Ti3Ta6C7Br2 (P3m1); DFT-r2SCAN; volume: 13.2 Å³ per atom
NaV2O4 (sodium vanadium oxide) (Pnma); r2SCANh; density: 4.52 g/cm³
CrRu2O6 (P42/mnm); r2SCAN+U; density: 6.24 g/cm³; energy above competing phases: -6 meV/atom; states at Fermi level: 0.28 per eV per atom
NH2BrO4 (P1); r2SCAN+D4; net moment: 0.00 μB per atom
Li2TaNbO4 (lithium tantalum niobium oxide) (C2), NSP calculation; DFT-r2SCAN; calculated band gap: 0.00 eV
AlB2-type CaGa2 (P6/mmm); DFT-r2SCAN; density: 4.35 g/cm³; energy above competing phases: 20 meV/atom; cohesive energy: 3.17 eV/atom; states at Fermi level: 0.45 per eV per atom
ordered NbI3.5Br0.5 (Cc); the learned potential PET-MAD, at its own relaxed structure and not DFT's; volume in a learned potential, at its own relaxed structure: 36.75 Å³ per atom; formation energy in a learned potential, at its own relaxed structures: -0.598 eV per atom; energy above rivals in a learned potential, at its own relaxed structures: 50 meV per atom
Ga2S3 (gallium sulfide) (R3m); DFT-r2SCAN; volume: 20.8 Å³ per atom [observed: Ga2S3 (Cc): volume = 21.34 Å³/atom (294 K, diffraction)]
TmAlSi (Cmcm); DFT-r2SCAN; volume: 18.8 Å³ per atom
CdClF (P2_13); BEEF-vdW; energy of formation: -1.75 eV per atom
Fe3(PO4)2F2 (C2); r2SCAN+U; net moment: 0.00 μB per atom
CdZnSiTe4 (I-4); HSEsol; net moment: 0.00 μB per atom
LiAgO2 (C2/m); DFT-PBEsol; net moment: 0.00 μB per atom
CaLu2O4 (P2/m); r2SCANh; net moment: 0.00 μB per atom
Mn(NH3)2I2 (Pbam); r2SCAN+rVV10; density: 3.46 g/cm³; energy above competing phases: -46 meV/atom; cohesive energy: 3.31 eV/atom
Na5Li3Fe2O10 (P-1); r2SCAN+U; net moment: 0.00 μB per atom
Li2NiSi (F-43m); DFT-PBE; net moment: 0.00 μB per atom
Li2OsTaO6 (lithium osmium tantalum oxide) (R3); DFT-r2SCAN; volume: 10.2 Å³ per atom
KNiPO4·H2O (Pmn2_1); r2SCAN+rVV10; volume: 10.5 Å³ per atom
Na2Tl3GaO4 (sodium thallium gallium oxide) (P1); DFT-r2SCAN; volume: 19.2 Å³ per atom
Ta-Os-Ir compound Ta2OsIr (I4/mmm); DFT-r2SCAN; volume: 16.0 Å³ per atom
AgInF4 (silver indium fluoride) (I-4m2); DFT-HSE06; calculated band gap: 3.34 eV
Yb2Mg(BO3)2 (R-3m); DFT-HSE06; calculated least direct gap: 2.50 eV
NaAuBr4 (sodium gold bromide) (P-1); r2SCAN+rVV10; volume: 29.9 Å³ per atom